Simulation summary

r²SCAN gives In6WO12 (No. 148) a formation energy of -1.9 eV per atom.

LDA predicts that Na2DyScSe4 (No. 166) has a formation energy of -1.7 eV per atom.

optB86b-vdW predicts that Ba2PdBr2 (No. 164) has a formation energy of -1.5 eV per atom.

r²SCAN predicts that VNi2Be (No. 123) has a formation energy of -0.3 eV per atom.

r²SCAN predicts that Rb2GaAlH4 (No. 51) has a formation energy of -0.3 eV per atom.

PBE gives KCuCrSe3 (No. 63) a formation energy of -0.6 eV per atom.

Experimentally, CdF2 (Fm-3m) has a formation enthalpy of -700 kJ/mol, or -2.42 eV/atom (298 K, thermochemical tables). HSE06 predicts that PbCl2-type CdF2 has a formation energy of -2.3 eV per atom.

PBE predicts that KLaTi2O6 (P4/mmm) has a formation energy of -3.0 eV per atom.